DFT results

[r2SCAN] rhombohedral KTaN2 (#146): E_f = -1.04 eV atom⁻¹
[r2SCAN] rhombohedral Y7H2O7F5 (#146): E_f = -3.70 eV atom⁻¹
[r2SCAN+rVV10] MgReCN (P63mc): E_f = -0.35 eV atom⁻¹
[r2SCAN] monoclinic Li2MgSiTe3Se (#7): E_f = -0.85 eV atom⁻¹
[HSE06] rhombohedral SrBiNiTaO6 (#146): E_f = -2.26 eV atom⁻¹
[r2SCAN+rVV10] rhombohedral In4Ga3O9(AsO4) (#146): E_f = -1.80 eV atom⁻¹
[r2SCAN+D4] monoclinic YC7 (#12): E_f = -0.10 eV atom⁻¹
[PBEsol] hexagonal ZrCoSi (#189): E_f = -0.86 eV atom⁻¹
[r2SCAN+rVV10] trigonal NaTi6B10Sb2 (#164): E_f = -0.92 eV atom⁻¹
[r2SCAN] hexagonal HfSe (#187): E_f = -1.33 eV atom⁻¹
[r2SCAN] Fe6Si2P (P-62m): E_f = -0.26 eV atom⁻¹
[PBEsol] monoclinic MgTi3V2Si2O16 (#12): E_f = -2.75 eV atom⁻¹
[r2SCAN] orthorhombic Mn2Bi (#63): E_f = 0.10 eV atom⁻¹
[r2SCAN] IrCu (R-3m): E_f = 0.09 eV atom⁻¹
[r2SCAN] rhombohedral WB2 (tungsten diboride) (#166), no spin: E_f = -0.34 eV atom⁻¹
[r2SCAN+rVV10] tetragonal MgCl2 (anhydrous magnesium chloride) (#122): E_f = -2.10 eV atom⁻¹; vs experiment: MgCl2 (R-3m): formation enthalpy = -641.4 kJ/mol, or -2.216 eV/atom (298 K, experimental value from the JANAF tables)